Relaxed structures from a DFT study of B on O's site in LaAlO3 (R-3c)

They can include metastable forms and reference structures, such as a clean host or a free molecule. Learned potentials proposed many of the starting structures, and made any amorphous part.

A periodic cell (Al16BLa16O47, charge -2, atomic moments summing to 0.7 μB), relaxed in r2SCAN with forces of up to 0.12 eV/Å left:
80
Lattice="-5.3688 3.0997 8.7405 -5.3688 -3.0997 -8.7405 0 -6.1993 8.7405" pbc="T T T"
La -5.296 -3.079 -5.488
O -5.328 -4.51 -3.467
O -6.736 -2.219 -3.17
O -4.069 -2.057 -3.089
Al -5.358 -3.083 -2.184
O -6.677 -4.029 -1.184
O -4.004 -3.97 -1.186
La -5.326 -6.196 -1.098
La -8.049 -1.522 -1.092
La -2.685 -1.544 -1.067
O -5.38 -1.675 -0.922
Al -5.369 -0.009 -0.007
O -8.072 -3.017 0.868
O -5.386 -7.653 0.963
O -2.706 -3.003 0.964
O -4.048 -5.314 1.12
La -5.35 -3.101 1.084
O -9.422 -0.727 1.111
O -6.715 -0.729 1.06
O -1.363 -0.681 1.122
O -6.72 -5.306 1.203
O -4.028 -0.667 1.177
Al -8.043 -1.651 2.146
Al -5.358 -6.178 2.192
Al -2.677 -1.541 2.196
O -9.398 -2.616 3.13
O -6.66 -2.625 3.078
O -6.692 -7.052 3.239
O -4.01 -6.973 3.201
O -3.996 -2.418 3.238
O -1.325 -2.431 3.185
La -8.049 -4.674 3.285
La -2.676 -4.652 3.254
La -5.414 0.018 3.255
B -8.018 -0.112 3.44
O -2.644 -0.095 3.415
O -5.288 -4.761 3.451
Al -2.677 -7.666 4.443
Al -10.726 -3.104 4.36
Al -5.368 -3.102 4.359
Al -2.678 1.541 4.369
O -8.076 -6.104 5.334
O -2.71 -6.007 5.316
O -5.449 -1.417 5.28
La -8.051 -1.475 5.359
La -2.677 -1.523 5.433
La -5.371 -6.188 5.461
O -6.716 -3.788 5.508
O -1.351 -3.709 5.544
O -4.038 0.873 5.506
O -9.414 -3.772 5.563
O -4.048 -3.699 5.606
O -6.699 1.039 5.701
Al -8.048 -4.628 6.561
Al -2.678 -4.621 6.569
Al -5.368 0.014 6.556
O -6.68 -5.521 7.537
O -1.312 -5.541 7.545
O -4.005 -0.938 7.501
O -9.374 -5.512 7.595
O -4.011 -5.523 7.603
La -5.406 -3.089 7.647
O -6.674 -0.867 7.615
O -8.016 -3.214 7.813
O -2.648 -3.236 7.843
O -5.286 1.426 7.811
Al -8.045 -1.555 8.723
Al -2.677 -1.566 8.72
Al -5.357 3.089 8.728
O -5.408 -4.552 9.706
La -5.37 0.007 9.834
La -8.047 -4.71 9.927
La -2.676 -4.669 9.864
O -6.72 -2.206 9.923
O -4.046 -2.219 9.879
Al -5.366 -3.08 10.936
O -3.987 -3.963 11.913
O -6.669 -3.857 12.014
O -5.367 -1.661 12.189
La -5.359 -3.098 14.198

A periodic cell (Al40BLa40O119, charge -2, atomic moments summing to 0.6 μB), relaxed in r2SCAN:
200
Lattice="-2.6844 -4.6495 13.1107 8.0532 7.7492 8.7405 -13.4219 1.5498 4.3702" pbc="T T T"
O -1.303 2.185 3.237
La 0.033 0.009 3.251
O 1.367 2.52 3.275
O -2.832 -0.068 3.368
Al -8.058 1.538 4.349
Al -2.693 1.552 4.362
La -2.681 -1.531 5.448
O -9.445 0.839 5.377
O -2.609 3.175 5.365
O 2.767 3.243 5.374
O -6.774 0.754 5.521
O -1.428 0.756 5.531
O -4.103 0.942 5.483
La -5.391 3.094 5.47
La -0.011 3.122 5.45
O 1.247 1.065 5.629
Al -5.372 0.005 6.552
Al -0.002 0.02 6.562
Al 2.675 4.659 6.557
O -1.276 -0.954 7.593
O -6.627 -0.937 7.626
O -3.949 -0.762 7.555
La -8.124 1.552 7.638
La -2.698 1.554 7.64
O -3.957 3.721 7.626
O 1.396 3.708 7.62
O -6.628 3.896 7.557
O -1.285 3.913 7.582
O 4.096 3.882 7.576
La 5.368 6.192 7.636
B -10.79 1.487 7.738
O -9.304 3.855 7.674
O 2.591 6.119 7.745
O -5.402 1.473 7.756
O -0.163 1.471 7.804
Al -2.688 -1.544 8.731
Al -5.376 3.099 8.736
Al -0.018 3.104 8.745
Al -10.746 3.191 8.816
O -13.304 0.097 9.697
La -10.717 0.072 9.744
O -8.036 0.103 9.689
O -2.593 0.092 9.709
O -5.297 4.733 9.714
O 0.097 4.728 9.718
La -5.387 0.015 9.818
La -0.006 0.001 9.833
La -8.064 4.653 9.819
La -2.701 4.663 9.824
La 2.677 4.653 9.831
O 1.268 7.132 9.835
O 6.616 7.14 9.838
O -6.783 -2.298 9.93
O -1.419 -2.333 9.897
O -4.102 -2.137 9.866
O -4.102 2.328 9.924
O 1.258 2.306 9.915
O -6.769 2.486 9.868
O -1.429 2.53 9.89
O -1.422 6.944 9.886
O 3.938 6.95 9.895
O -9.425 2.484 10.07
Al -5.373 -3.083 10.926
Al -8.054 1.573 10.944
Al -2.691 1.557 10.927
Al 2.677 1.55 10.931
Al -5.385 6.205 10.907
Al -0.001 6.195 10.905
Al 5.359 6.204 10.919
O -3.957 -3.833 11.942
O -6.639 0.757 11.909
O -1.273 0.801 11.934
O -3.97 5.434 11.92
O 1.415 5.441 11.929
La -2.673 -1.556 12.024
La -13.398 -1.533 11.999
La -8.073 -1.542 12.005
O -9.316 0.62 12.01
O -3.957 0.599 11.978
O 1.409 0.614 11.991
O -12.023 0.809 11.967
La -10.738 3.104 12.039
La -5.382 3.103 12.017
La -0.007 3.094 12.015
O -1.273 5.244 11.964
O -6.647 5.264 11.984
O 4.085 5.256 11.975
La 2.676 7.745 12.011
La -2.691 7.754 12.016
O -10.824 -1.638 12.142
O -5.467 -1.637 12.141
O -0.099 -1.608 12.102
O -2.786 3.018 12.145
O 2.585 3.025 12.121
O -5.517 7.69 12.052
O -0.061 7.675 12.066
O -8.058 3.005 12.202
Al -10.743 0.004 13.102
Al -5.376 -0.007 13.098
Al -0.009 -0.006 13.108
Al -8.049 4.649 13.12
Al -2.692 4.64 13.101
Al 2.682 4.649 13.103
O -2.601 6.236 14.035
O -7.969 -3.026 14.096
O -2.573 -3.047 14.129
O -10.651 1.62 14.119
O -5.295 1.628 14.081
O 0.078 1.627 14.091
O -7.98 6.28 14.09
O 2.772 6.272 14.092
O -4.132 8.386 14.127
La -5.377 -3.1 14.207
O -12.157 -0.607 14.23
O -6.793 -0.602 14.232
O -1.437 -0.593 14.216
La -8.066 1.552 14.217
La -2.698 1.556 14.213
La 2.677 1.551 14.202
O -9.474 4.045 14.241
O -4.111 4.04 14.239
O 1.276 4.034 14.224
La -5.381 6.207 14.19
La -0.004 6.208 14.182
O -9.482 -0.799 14.282
O -4.109 -0.802 14.262
O -6.789 3.88 14.311
O -1.405 3.864 14.286
O 3.954 3.856 14.269
Al -2.694 7.648 15.236
Al -13.429 -1.543 15.297
Al -8.066 -1.545 15.293
Al -2.701 -1.521 15.303
Al -5.385 3.104 15.303
Al 0.01 3.093 15.296
O -1.243 6.772 16.212
O -14.71 -2.479 16.334
O -12.004 -2.301 16.291
O -6.655 -2.293 16.313
O -6.654 2.128 16.345
O 1.43 2.318 16.285
O -9.327 2.355 16.32
O -3.974 2.361 16.315
O -4.006 6.652 16.267
O -6.663 6.99 16.313
O -9.331 -2.483 16.361
La -10.764 -0.012 16.394
La -5.379 -0.006 16.387
La 0.012 -0.004 16.379
O -1.279 2.164 16.354
La -2.67 4.635 16.386
La 2.685 4.65 16.374
La -8.057 4.654 16.389
O -8.167 -0.079 16.493
O -2.844 -0.017 16.462
O -5.529 4.532 16.537
O -0.002 4.511 16.536
O 5.269 4.581 16.497
Al -8.063 1.544 17.476
Al -2.702 1.561 17.476
Al 2.689 1.561 17.469
Al -5.374 6.19 17.468
Al 0 6.177 17.466
O -10.686 -1.492 18.487
O -7.959 3.176 18.469
O -2.607 3.171 18.471
O 2.765 3.198 18.454
O -6.801 0.746 18.645
O -12.155 0.77 18.64
O -1.432 0.77 18.645
O -9.475 0.933 18.587
O -4.115 0.946 18.604
O 1.274 0.958 18.602
La -5.373 3.107 18.574
La -0.009 3.103 18.574
O -4.114 5.394 18.648
O -6.788 5.621 18.616
O -1.402 5.564 18.6
La -13.437 -1.608 18.664
Al -10.74 0.019 19.666
Al -5.383 0.006 19.666
Al -8.052 4.664 19.666
Al -2.688 4.663 19.656
La -2.691 1.553 20.75
O -9.312 3.733 20.729
O -3.954 3.708 20.727
O 1.409 3.702 20.717
O -6.633 3.912 20.675
O -1.271 3.89 20.674
O -10.778 1.516 20.836
O -5.476 1.488 20.849
La -8.065 1.553 20.751
Al -5.375 3.107 21.841
Al -0.005 3.1 21.841
O -5.283 4.726 22.832
La -8.055 4.658 22.936
La -2.694 4.651 22.936
O -9.476 2.314 22.997
O -6.792 2.492 22.952
Al -8.065 4.636 26.193

A periodic cell (Al16BLa16O47, atomic moments summing to 1.9 μB), relaxed in r2SCAN with forces of up to 0.25 eV/Å left:
80
Lattice="-5.3688 3.0997 8.7405 -5.3688 -3.0997 -8.7405 0 -6.1993 8.7405" pbc="T T T"
La -5.424 -3.109 -5.47
O -5.166 -4.615 -3.342
O -6.786 -2.458 -3.286
O -4.1 -2.105 -3.214
Al -5.358 -3.104 -2.198
La -5.359 -6.2 -1.098
O -6.625 -4.059 -1.143
O -3.939 -3.766 -1.11
La -8.046 -1.56 -1.117
O -5.525 -1.58 -1.081
La -2.68 -1.551 -1.076
Al -10.728 -0.016 0.005
Al -5.37 -0.022 -0.006
O -7.864 -3.175 1.027
O -9.469 -1.003 1.028
O -6.792 -0.704 1.038
O -5.17 -7.788 1.133
O -6.777 -5.611 1.069
O -4.093 -5.313 1.082
La -5.345 -3.125 1.073
O -2.547 -3.103 1.081
O -4.105 -0.91 1.102
O -1.42 -0.647 1.096
Al -8.046 -1.712 2.072
Al -5.353 -6.213 2.186
Al -2.688 -1.558 2.184
O -9.307 -2.567 3.207
O -6.621 -2.267 3.214
O -6.637 -7.107 3.278
O -3.937 -6.763 3.331
La -8.04 -4.68 3.274
O -5.523 -4.663 3.265
La -2.671 -4.624 3.275
O -3.943 -2.463 3.28
O -1.266 -2.213 3.265
B -8.201 -0.014 3.28
La -5.371 -0.008 3.268
O -2.815 -0.014 3.282
Al -10.72 -3.103 4.359
Al -5.371 -3.113 4.351
Al -2.691 1.542 4.365
Al -2.677 -7.605 4.474
O -5.256 -1.54 5.431
O -7.914 -6.203 5.455
La -5.382 -6.194 5.464
O -2.491 -6.128 5.502
O -9.464 -3.997 5.475
O -4.107 -3.993 5.467
O -6.78 -3.759 5.456
O -1.404 -3.695 5.487
La -8.047 -1.573 5.479
La -2.69 -1.555 5.464
O -6.794 0.696 5.516
O -4.105 0.899 5.452
Al -8.05 -4.657 6.553
Al -2.676 -4.628 6.572
Al -5.373 0.004 6.553
O -6.623 -5.303 7.631
O -8.18 -3.114 7.649
La -5.37 -3.105 7.646
O -3.953 -0.663 7.623
O -5.525 1.551 7.64
O -9.312 -5.558 7.653
O -3.951 -5.561 7.659
O -1.252 -5.263 7.681
O -2.869 -3.117 7.656
O -6.627 -0.921 7.652
Al -8.05 -1.562 8.738
Al -2.677 -1.588 8.714
O -5.251 -4.665 9.84
La -2.694 -4.669 9.831
La -8.045 -4.648 9.809
O -6.782 -2.451 9.843
O -4.105 -2.211 9.832
La -5.384 -0.022 9.829
Al -5.371 -3.105 10.94
O -3.942 -3.759 12.004
O -5.531 -1.568 12.042
O -6.62 -3.965 12.069
La -5.339 -3.095 14.213

A periodic cell (Al16BLa16O47, charge +2, atomic moments summing to 0.7 μB), relaxed in r2SCAN with forces of up to 0.15 eV/Å left:
80
Lattice="-5.3688 3.0997 8.7405 -5.3688 -3.0997 -8.7405 0 -6.1993 8.7405" pbc="T T T"
La -5.603 -3.2 -5.353
O -5.431 -4.637 -3.338
O -6.721 -2.268 -3.197
O -3.982 -2.329 -3.225
Al -5.346 -3.126 -2.171
O -4.008 -4.008 -1.156
La -5.379 -6.196 -1.137
O -6.679 -3.903 -1.074
La -8.011 -1.579 -1.141
La -2.691 -1.583 -1.061
O -5.255 -1.629 -1.024
Al -5.336 -0.04 -0.006
O -5.561 -7.661 0.925
O -8.241 -3.021 0.924
O -2.766 -3.075 1.017
O -3.999 -5.51 1.082
La -5.315 -3.127 1.061
O -6.66 -0.868 1.078
O -1.291 -0.779 1.115
O -6.734 -5.253 1.222
O -3.995 -0.706 1.157
O -9.164 -0.389 1.656
Al -5.427 -6.22 2.092
Al -7.959 -1.742 2.155
Al -2.693 -1.587 2.181
B -8.551 0.268 2.854
O -3.78 -7.671 3.06
O -6.653 -2.518 3.15
O -1.312 -2.445 3.189
La -5.345 -0.01 3.249
O -6.622 -7.051 3.293
La -8.06 -4.71 3.29
La -2.638 -4.63 3.261
O -9.303 -2.433 3.305
O -4.002 -2.4 3.273
O -5.127 -4.879 3.385
O -2.682 -0.097 3.373
Al -5.343 -3.145 4.361
Al -2.697 1.529 4.376
Al -2.595 -7.696 4.515
O -2.869 -6.101 5.302
O -5.502 -1.498 5.346
O -8.134 -6.176 5.388
O -6.713 -3.927 5.386
O -1.357 -3.89 5.433
La -5.383 -6.217 5.495
La -8.068 -1.572 5.454
La -2.7 -1.596 5.481
O -4.053 0.8 5.466
O -9.418 -3.832 5.57
O -4.04 -3.74 5.59
O -6.697 0.894 5.606
Al -8.029 -4.667 6.518
Al -2.679 -4.669 6.541
Al -5.342 -0.016 6.564
O -1.329 -5.623 7.471
O -3.994 -0.952 7.498
O -6.671 -5.529 7.555
O -7.9 -3.108 7.619
La -5.317 -3.099 7.611
O -3.991 -5.456 7.656
O -9.334 -5.45 7.72
O -2.533 -3.197 7.747
O -6.663 -0.757 7.68
O -5.132 1.483 7.873
Al -0.055 -6.144 8.699
Al -8.027 -1.551 8.718
Al -2.679 -1.565 8.728
La -7.897 -4.534 9.618
La -2.714 -4.663 9.812
O -5.424 -4.634 9.769
O -4.037 -2.339 9.797
La -5.384 -0.064 9.836
O -6.706 -2.258 9.909
Al -5.338 -3.121 10.934
O -3.958 -3.974 11.914
O -6.622 -3.898 12.105
O -5.254 -1.628 12.086
Al -5.344 -0.043 13.11
La -5.316 -3.099 14.191

A periodic cell (Al40BLa40O119, charge +2, atomic moments summing to 0.7 μB), relaxed in r2SCAN:
200
Lattice="-2.6844 -4.6495 13.1107 8.0532 7.7492 8.7405 -13.4219 1.5498 4.3702" pbc="T T T"
O 1.565 1.662 3.042
O -1.265 2.22 3.301
O -2.726 -0.105 3.406
La -0.287 -0.087 3.413
Al -8.027 1.521 4.358
Al -2.727 1.553 4.392
O 2.554 3.219 5.294
O -9.418 0.764 5.41
O -2.739 3.157 5.365
O -4.104 0.866 5.465
O 1.303 0.879 5.522
La -5.376 3.089 5.468
La -0.037 3.084 5.521
O -6.764 0.832 5.584
O -1.417 0.809 5.584
O -11.923 1.164 6.033
Al -5.374 -0.006 6.561
Al -0.002 -0.013 6.592
Al -2.688 4.631 6.563
Al 2.676 4.642 6.552
B -11.303 1.83 7.228
O -3.968 -0.853 7.528
O -6.636 3.792 7.515
O -1.287 3.791 7.537
O 4.078 3.759 7.49
La -8.05 1.564 7.627
O -6.653 -0.879 7.658
O -1.281 -0.881 7.681
La -2.7 1.531 7.667
O -9.305 3.822 7.724
O -3.961 3.775 7.676
O 1.399 3.766 7.661
La 5.34 6.186 7.654
O -5.332 1.459 7.77
O 0.018 1.456 7.781
O 2.758 6.097 7.764
Al -2.689 -1.563 8.745
Al -5.371 3.092 8.743
Al -0.008 3.084 8.755
Al -10.678 3.164 8.878
O -8.125 0.077 9.707
O -2.735 0.065 9.732
O -5.446 4.736 9.718
O -0.05 4.709 9.731
O 5.296 4.718 9.708
O -4.095 -2.249 9.819
O -13.471 0.04 9.757
La -10.775 -0.018 9.826
La -5.382 -0.012 9.824
La -0.004 -0.021 9.847
O -6.783 2.408 9.816
O -1.408 2.4 9.838
La -2.683 4.628 9.829
La 2.67 4.63 9.832
La -8.002 4.66 9.841
O 1.287 7.032 9.801
O -9.466 2.363 9.947
O 3.981 7.042 9.946
O 6.701 7.037 9.863
O -1.421 -2.289 9.964
O -6.779 -2.24 9.976
O -4.091 2.396 9.964
O 1.282 2.379 9.955
O -1.398 7.026 9.951
Al -8.055 1.531 10.921
Al -2.691 1.544 10.931
Al 2.681 1.545 10.934
Al 0.008 6.184 10.917
Al 5.332 6.159 10.918
Al -5.345 6.197 10.955
O -12.019 0.69 11.904
O -6.658 0.668 11.875
O -1.304 0.683 11.92
O -3.969 5.298 11.871
O 1.399 5.341 11.9
La -8.07 -1.552 12.014
La -2.706 -1.534 11.984
O -9.339 0.69 12.039
O -3.977 0.688 12.034
O 1.404 0.712 12.047
La -5.373 3.084 12.013
La -0.006 3.099 12.013
O -1.281 5.345 12.044
O 4.075 5.308 12.025
La -2.645 7.738 11.966
La 2.685 7.738 12.014
O -10.669 -1.637 12.114
O -7.992 3.008 12.124
O -2.621 3.005 12.144
O 2.738 3.01 12.128
La -10.755 3.076 12.07
O -6.643 5.353 12.054
O 0.082 7.669 12.092
O -5.284 -1.654 12.151
O -5.185 7.671 12.283
Al -2.744 -4.583 13.091
Al -10.74 -0.019 13.104
Al -5.38 -0.004 13.108
Al 0.006 0.022 13.102
Al -8.067 4.632 13.106
Al -2.695 4.638 13.105
Al 2.682 4.628 13.105
O -2.854 -2.983 14.029
O -2.828 6.291 14.039
O -8.114 -3.039 14.094
O -10.801 1.604 14.114
O -5.467 1.63 14.072
O -0.085 1.621 14.099
O 2.642 6.264 14.091
La -5.418 -3.106 14.19
O -1.355 -0.789 14.221
O -12.145 -0.724 14.155
O -6.775 -0.711 14.181
La -8.049 1.538 14.193
La -2.683 1.55 14.186
La 2.7 1.545 14.199
O -9.466 3.943 14.181
O -4.089 3.927 14.197
O 1.274 3.946 14.183
La -5.413 6.123 14.222
La 0.046 6.184 14.178
O -9.458 -0.716 14.327
O 3.958 3.927 14.335
O -6.779 3.953 14.344
O -1.411 3.974 14.345
La 5.319 6.141 14.251
O -4.09 -0.637 14.356
Al -2.758 -1.565 15.223
Al -13.417 -1.558 15.261
Al -8.054 -1.561 15.294
Al -5.372 3.064 15.298
Al -0.006 3.102 15.294
Al -2.611 7.592 15.26
O -3.952 2.157 16.241
O 1.403 2.226 16.249
O -12.008 -2.382 16.267
O -6.644 -2.396 16.263
O -9.329 2.245 16.264
O -6.674 6.861 16.282
O -1.28 6.906 16.268
O -9.321 -2.413 16.411
O -13.339 -0.023 16.409
La -10.686 0.026 16.356
La -5.399 -0.007 16.403
La 0.046 0.054 16.375
O -6.644 2.22 16.413
O -1.286 2.222 16.406
La -8.068 4.625 16.402
La -2.691 4.59 16.416
La 2.669 4.641 16.395
O -3.941 6.826 16.402
O -14.681 -2.406 16.469
O -2.492 -0.23 16.532
O -8.001 -0.084 16.493
O -5.304 4.523 16.516
O 0.055 4.558 16.509
O 5.413 4.565 16.49
Al -8.048 1.538 17.487
Al -2.669 1.505 17.49
Al 2.697 1.554 17.492
Al -5.367 6.151 17.495
Al -0.003 6.193 17.486
La -13.258 -1.431 18.365
O 2.598 3.185 18.441
O -10.776 -1.49 18.478
O -4.078 0.808 18.539
O -8.108 3.159 18.474
O -2.769 3.16 18.452
O -1.419 5.495 18.543
O -9.45 0.846 18.552
O 1.292 0.847 18.558
La -5.368 3.071 18.588
La 0.001 3.091 18.58
O -6.782 5.483 18.56
O -6.767 0.828 18.7
O -12.111 0.859 18.691
O -1.4 0.874 18.727
O -4.097 5.476 18.715
Al -10.71 0.007 19.684
Al -8.051 4.629 19.672
Al -2.687 4.634 19.666
Al 2.675 4.639 19.66
O 4.071 3.733 20.588
O -6.645 3.792 20.643
O -1.281 3.78 20.621
La -8.038 1.542 20.76
La -2.687 1.546 20.768
O -9.32 3.784 20.795
O -3.957 3.781 20.789
O 1.4 3.782 20.774
La -5.37 6.184 20.754
O -10.636 1.477 20.886
O -5.316 1.464 20.861
Al -0.003 3.082 21.845
Al -5.364 3.087 21.851
O -6.772 2.405 22.946
La -8.049 4.64 22.916
La -2.668 4.641 22.932
O -5.425 4.703 22.855
O -9.434 2.44 23.137

A periodic cell (Al40BLa40O119, charge +5), relaxed in r2SCAN:
200
Lattice="-2.6844 -4.6495 13.1107 8.0532 7.7492 8.7405 -13.4219 1.5498 4.3702" pbc="T T T"
O -2.774 -0.03 3.297
La -0.162 0.029 3.299
O -1.302 2.213 3.267
O 1.399 2.348 3.286
Al -7.92 1.617 4.327
Al -2.69 1.547 4.378
O 2.918 3.179 5.332
La -5.264 3.12 5.428
O -6.757 0.696 5.493
O -1.394 0.685 5.463
O -4.069 0.862 5.456
O -2.573 3.105 5.458
La -0.053 3.126 5.499
O 1.265 0.961 5.591
O -9.537 0.974 6.163
Al -5.299 -0.045 6.516
Al -0.019 -0.004 6.576
Al 2.693 4.635 6.556
Al -2.673 4.656 6.57
B -10.021 1.824 7.137
O -9.583 3.077 7.426
O -6.74 -0.856 7.617
O -1.306 -0.943 7.591
O -3.991 -0.747 7.644
O 1.41 3.68 7.582
O -3.978 3.792 7.635
O 4.082 3.931 7.634
La 5.357 6.188 7.649
O -5.312 1.523 7.684
La -2.671 1.54 7.66
O -0.172 1.489 7.73
O -6.716 3.9 7.69
O -1.282 3.948 7.653
O 2.522 6.154 7.707
O -11.044 1.302 7.842
La -7.563 1.53 7.777
Al -2.675 -1.577 8.728
Al 0.01 3.084 8.747
Al -5.271 3.146 8.792
Al -10.845 3.156 8.924
O -8.021 0.014 9.684
O -1.377 -2.425 9.807
O -13.258 0.04 9.765
O -2.551 0.016 9.798
La -0.003 -0.01 9.833
O 1.293 2.219 9.848
La 2.696 4.633 9.832
O -5.204 4.668 9.842
O 0.174 4.681 9.787
O 6.634 7.087 9.842
O -4.065 -2.195 9.877
La -5.262 -0.019 9.903
O -4.04 2.244 9.855
O -9.478 2.26 9.866
O -6.703 2.409 9.874
O -1.378 2.472 9.89
La -2.643 4.644 9.85
La -7.997 4.669 9.906
O -1.393 6.886 9.874
O 3.947 6.869 9.864
O 1.267 7.167 9.895
La -10.783 -0.035 10.023
Al -8.074 1.539 10.936
Al -2.658 1.567 10.935
Al -5.354 6.199 10.934
Al 0.009 6.2 10.931
Al 5.367 6.177 10.916
La -2.702 7.737 11.912
O -3.975 -3.795 12.006
O -10.845 -1.582 12.049
La -2.741 -1.544 11.976
O -0.143 -1.541 11.994
O -9.343 0.628 11.998
O -3.971 0.632 11.979
O 1.415 0.635 12.019
O -12.039 0.822 12.042
O -6.666 0.79 11.962
O -1.283 0.878 12.026
La -5.353 3.072 12.033
La 0.012 3.088 12.005
O 2.562 3.077 12.042
O -6.651 5.283 12
O -1.263 5.265 11.99
O 4.112 5.288 12.015
O 1.414 5.533 12.019
O -5.53 7.725 12.022
La 2.744 7.735 11.984
La -8.03 -1.556 12.084
O -5.48 -1.594 12.065
La -10.732 3.085 12.093
O -8.156 3.051 12.059
O -2.839 3.077 12.07
O -3.946 5.557 12.075
O -0.218 7.735 12.192
Al -10.728 -0.018 13.149
Al -5.37 -0.007 13.12
Al 0.01 0.042 13.099
Al -8.07 4.621 13.114
Al -2.657 4.639 13.126
Al 2.717 4.628 13.1
O -7.878 -3.066 14.139
O -5.232 1.592 14.128
La 0.124 6.125 14.124
La -5.36 -3.098 14.186
O -2.603 -3.088 14.167
O -9.423 -0.866 14.206
O -4.071 -0.844 14.218
O -1.38 -0.691 14.207
O -6.755 -0.632 14.24
La -8.041 1.549 14.215
La -2.686 1.535 14.188
O 0.143 1.542 14.202
O -10.605 1.553 14.189
La 2.69 1.57 14.19
O -6.755 3.805 14.216
O -1.388 3.752 14.204
O 3.973 3.763 14.217
O -9.449 3.978 14.225
O 1.304 3.975 14.22
La -5.49 6.108 14.161
O -7.944 6.203 14.165
O -2.359 6.25 14.234
O 2.807 6.188 14.183
La 5.383 6.171 14.205
O -4.117 8.425 14.157
O -12.09 -0.695 14.274
O -4.066 4.038 14.263
Al -2.992 7.593 15.178
Al -13.424 -1.565 15.253
Al -8.033 -1.554 15.291
Al -2.698 -1.556 15.315
Al -10.731 3.092 15.309
Al -5.372 3.083 15.301
Al 0.003 3.099 15.288
O -9.317 -2.495 16.296
O -14.738 -2.435 16.342
O -6.655 2.152 16.329
O -6.604 7.044 16.349
O -6.653 -2.247 16.388
La -10.706 0.017 16.357
O -8.198 -0.046 16.446
La -5.349 0.001 16.381
O -2.772 -0.033 16.418
La -0.042 0.049 16.385
O -1.281 2.223 16.385
O -9.335 2.399 16.391
O -3.972 2.365 16.376
O 1.387 2.416 16.398
La -2.704 4.501 16.405
La -8.048 4.625 16.402
La 2.733 4.603 16.38
O 5.208 4.575 16.439
O -0.173 4.743 16.367
O -3.874 6.678 16.379
O -12.076 -2.284 16.517
O -5.519 4.58 16.459
Al -2.68 1.523 17.495
Al 2.678 1.518 17.485
Al -8.03 1.553 17.48
Al -5.357 6.166 17.491
Al 0.135 6.095 17.596
La -13.615 -1.338 18.299
O -10.493 -1.521 18.515
O -7.87 3.131 18.52
O -2.555 3.109 18.547
O 2.861 3.111 18.517
O -1.434 5.614 18.478
O -12.134 0.609 18.597
O -6.741 0.691 18.576
O -1.381 0.684 18.584
O -4.061 0.871 18.602
O 1.299 0.939 18.638
O -9.406 0.952 18.636
La 0 3.037 18.611
La -5.363 3.079 18.583
O -4.102 5.32 18.626
O 1.324 5.298 18.621
O -6.769 5.584 18.619
Al -10.635 0.013 19.57
Al -8.043 4.623 19.659
Al -2.688 4.631 19.662
Al 2.701 4.609 19.676
O -9.366 3.66 20.69
O 1.415 3.693 20.728
O -1.253 3.984 20.712
O -10.988 1.366 20.834
O -5.475 1.531 20.796
La -2.686 1.536 20.77
La -8.006 1.557 20.77
O -3.943 3.732 20.763
O -6.654 3.942 20.761
La -5.389 6.168 20.758
Al -5.35 3.091 21.846
Al 5.32 3.077 21.825
Al 0.006 3.093 21.853
O -9.444 2.195 22.922
La -8.062 4.634 22.939
O -5.216 4.651 22.932
La -2.672 4.651 22.911
O -6.748 2.448 22.979

A periodic cell (Al16BLa16O47, charge +5), relaxed in r2SCAN with forces of up to 0.23 eV/Å left:
80
Lattice="-5.3688 3.0997 8.7405 -5.3688 -3.0997 -8.7405 0 -6.1993 8.7405" pbc="T T T"
La -5.502 -3.084 -5.438
O -5.287 -4.617 -3.376
O -4.022 -2.3 -3.306
O -6.695 -2.316 -3.223
Al -5.366 -3.104 -2.181
La -5.452 -6.205 -1.1
O -6.675 -4.009 -1.145
O -4.011 -3.811 -1.095
La -8.033 -1.558 -1.129
O -5.484 -1.561 -0.988
La -2.66 -1.523 -1.048
Al -8.041 -4.659 0.029
Al -2.713 -4.627 0.001
Al -0.014 -0.019 0.034
O -7.771 -3.06 1.044
La -5.296 -3.142 1.021
O -5.333 -7.723 1.064
O -6.754 -5.487 1.111
O -4.075 -5.34 1.104
O -2.66 -3.08 1.058
O -1.39 -0.713 1.129
O -9.46 -0.758 1.245
O -4.071 -0.776 1.165
O -6.775 -0.413 1.205
Al -8.452 -1.89 2.08
Al -5.394 -6.185 2.199
Al -2.681 -1.575 2.18
B -7.15 -0.039 2.449
O -9.484 -2.723 3.176
O -6.685 -7.044 3.282
O -3.987 -6.939 3.29
La -8.054 -4.801 3.314
O -5.518 -4.571 3.278
La -2.721 -4.608 3.292
O -4.124 -2.373 3.253
O -1.374 -2.393 3.262
O -7.464 -1.07 3.301
O -2.592 -0.057 3.385
La -4.93 -0.03 3.528
Al -7.984 -7.723 4.432
Al -0.056 -3.182 4.392
Al -2.723 -7.679 4.51
Al -5.257 -3.18 4.496
O -2.488 -6.131 5.338
O -7.955 -6.167 5.439
O -6.805 -3.695 5.354
O -5.301 -1.546 5.426
La -5.372 -6.22 5.51
O -9.471 -3.957 5.492
O -4.045 -3.973 5.517
O -6.716 0.772 5.478
O -3.986 0.849 5.548
O -1.39 -3.737 5.563
La -8.104 -1.574 5.633
La -2.602 -1.586 5.575
Al -8.047 -4.637 6.509
Al -2.661 -4.672 6.572
Al -5.365 -0.003 6.607
O -3.942 -5.598 7.58
O -1.295 -5.416 7.643
O -6.628 -5.308 7.581
O -8.153 -3.077 7.622
O -9.331 -5.543 7.654
O -2.805 -3.155 7.735
La -5.33 -3.089 7.653
O -6.687 -0.873 7.654
O -3.983 -0.741 7.675
O -5.415 1.497 7.753
Al -5.311 -6.113 8.741
La -8.258 -4.433 9.582
O -5.165 -4.514 9.71
La -2.633 -4.653 9.794
La -5.543 -0.071 9.786
O -6.78 -2.399 9.887
O -4.047 -2.1 9.936
Al -5.271 -3.073 10.832
O -7.11 -4.969 11.692
O -4.047 -3.91 12.037
O -5.661 -1.859 12.177
La -5.324 -3.081 14.319
